First-principles data

## TeSe2, P at the Se position (P_{Se}) in a sheet, sublattice concentration 1/24
HSE06 results
EA: 5.7 eV

## NaAcTe2, (11-20) film, about 9 Å thick ({110} on the underlying cubic axes), with Bi for the outermost Ac
HSE06 results
calculated E_gap: 1.8 eV

## YPd2Al3 (P6/mmm, no. 191), neutral Pd antisite on the Al site (Pd_{Al}), relative to the pure elements, supercell of 54 atoms
PBEsol results
remark: doubtful
defect formation enthalpy ΔH_f: 0.1 eV

## HfZrVTe6 (Cm, no. 8)
HSE06+D3(BJ) results
remark: doubtful: it includes the strain energy of another functional's geometry
enthalpy of mixing ΔH_mix from the C2/m end members Zr2VTe6 and Hf2VTe6: 0.168 meV per atom

## BaMgBiH (P3m1), neutral Bi interstitial, 32-atom cell
r²SCAN results
largest displacement of a host atom: 1.703 Å

## Si2CN4 (Pc, no. 7), vanadium at the Si position, sublattice concentration 1/8
PBEsol results
remark: doubtful: it relaxed to a cell whose proportions differ from the given one's by over 8%
substitution energy E_sub: 1.8 eV

## ordered Sn0.2Si0.8 (Imm2, no. 44), Pb at the Sn position (Pb_{Sn}), sublattice concentration 1/10
OFR2 results
remark: doubtful: it includes the strain energy of another functional's geometry
substitution energy E_sub: 0.7 eV

## Ca2RhIn3 (R-3m, no. 166), Zr at the Ca position (Zr_{Ca}), sublattice concentration 1/8
r²SCAN results
cell length a: 5.883 Å
lattice parameter c: 13.74 Å
mean dopant–neighbour distance over the 16 closest atoms: 3.375 Å
lattice volume change on a per-atom basis: -1.656 %

## Sc5Si2Te (Fmmm, no. 69), I at the Te position (I_{Te}), sublattice concentration 1/4
MS0 results
remark: doubtful: it includes the strain energy of another functional's geometry
substitution energy E_sub: 1.6 eV

## InGeGaTe3 (P3m1, no. 156), neutral vacancy on the Te sublattice (V_{Te}) (next to 3 Ga and 3 In), relative to the pure elements, supercell of 24 atoms
HSE06 results
remark: doubtful: it includes the strain energy of another functional's geometry
defect formation enthalpy ΔH_f: 1.3 eV

## SrPb2Te3 (P-3m1, no. 164), (11-20) facet, film thickness 11.5 Å
PBEsol results
IP: 4.4 eV

## Fe3Ga, (10-10) film, about 13 Å thick, with Ti for the outermost Fe
r²SCAN results
remark: doubtful
density of states N(E) averaged over approximately E_F ± 0.2 eV: 0.677 states/eV per atom
spin polarisation of the electronic states near the Fermi level: -50.69 %
maximum atom-resolved spin moment: 2.761 μB

## In7P2Sb5 (Cm, no. 8), neutral vacancy on the In sublattice (V_{In}) (site 7 of 7), 42 atoms/cell
r2SCAN+rVV10 results
remark: doubtful
total magnetization of the cell: 1 μB

## Bi4Te4SO (P2/m, no. 10)
rev-vdW-DF2 results
bulk modulus B_0: 33 GPa

## Zr2TiN2 (C2/m, no. 12), (100) facet, film thickness 9.2 Å
r2SCAN+D3(BJ) results
E_surf: 3.2 J m⁻²

## Ni3GeTe2 (P63/mmc, no. 194), 2D sheet, N = 2 layers
rVV10 results
electron work function: 4.4 eV

## AsP (P21/m), sheet, 3 layers
HSE06+D3(BJ) results
calculated E_gap: 1.2 eV
experiment: bulk AsP (alloy, Cmce): band gap = 0.23 eV (FTIR absorption)

## Sc6Ru5Co (Immm, no. 71)
r²SCAN results
volume per atom: 16 Å^3/atom

## Ag4Si2TeSe5 (Cm, no. 8)
PBEsol results
volume per atom: 25 Å^3/atom

## Ta3Nb8 (C2/m, no. 12), (001) facet, film thickness 18.6 Å
r2SCAN+SOC results
electron work function: 3.8 eV

## TiV4Cr (C2/m), (010) surface, 10.4 Å film
SCAN+rVV10 results
electron work function: 4.7 eV

## PtPd3Ni4 (C2/m), Au substituting for Pd (next to 8 Ni and 4 Pd), 1 in 12
r²SCAN results
remark: doubtful: the cells may differ in a second way, such as a distortion that only some of them made, so their differences needn't come from the stated change
total magnetization of the cell: 19.8 μB
maximum atom-resolved spin moment: 0.998 μB

## Sc4Rh8Zn2CdGa (I4/mmm, no. 139)
PET-MAD-S 1.6 (machine-learned potential) results
formation energy from the elements: -0.8 eV per atom

## V3S4 (P63/m)
HSE12 results
density of states N(E) averaged over approximately E_F ± 0.4 eV: 0.167 states/eV per atom